Calculated properties

Calculations on alpha-zirconium nitride bromide with r²SCAN+D3(BJ) yield a calculated E_g^dir of 2.217 eV.
With HSE06 hybrid DFT, we obtain for AlBiFe₂O₆ (aluminum bismuth iron oxide) (R3) a calculated E_g^dir of 2.727 eV and a largest single-site spin moment (m_max) of 4.120 μ_B.
Calculations on Al5P2As3 (R3m) (+1% biaxial strain in the (0001) plane) with r2SCAN meta-GGA yield a calculated E_g^dir of 2.592 eV.
With DFT-LDA, we obtain for zinc metastannate (R3c) a calculated E_g^dir of 0.995 eV. In experiments on it, the band gap is 3.4 eV.
Calculations on Hf1 O8 Si3 (C2/m) (on the lattice of GeSi3O8) with DFT (PBEsol) yield a calculated E_g^dir of 3.513 eV.
With HSE06@PBE, we obtain for F1 H3 Na4 (Pm3̄m) a calculated E_g^dir of 5.910 eV.
With DFT (PBEsol), we obtain for HfTi₃O₈ (hafnium titanium oxide) (C2/m) (-2% biaxial strain in the (100) plane) a calculated E_g^dir of 2.013 eV.
With HSE06 hybrid DFT, we obtain for As2 In3 P1 (P3m1) a calculated E_g^dir of 0.478 eV. In experiments on As2 In3 P1 (alloy, F-43m), the band gap is 0.7 eV (0 K, transmission edge and photoluminescence).
Calculations on a free-standing 2D crystal of PbSc₂Te₄ (lead scandium telluride) with HSEsol yield a calculated E_g^dir of 1.989 eV.
With PBE+D3(BJ), we obtain for zirconium tetrachloride (P2/c) (+1.5% biaxial strain in the (010) plane, other dimensions held) a calculated E_g^dir of 3.644 eV.
With PBEsol+D3(BJ)-ATM, we obtain for Mo1 S2 Se2 W1 (P6̄m2) (+0.5% biaxial strain in the (0001) plane) a calculated E_g^dir of 1.217 eV. Measurements on Mo1 S2 Se2 W1 (alloy, P63/mmc) find an optical gap of 1.74 eV (nanostructure, UV-Vis absorbance).
With HSE06@PBE, we obtain for B3 In2 N5 (Fmm2) (at 1.5 GPa) a calculated E_g^dir of 3.572 eV.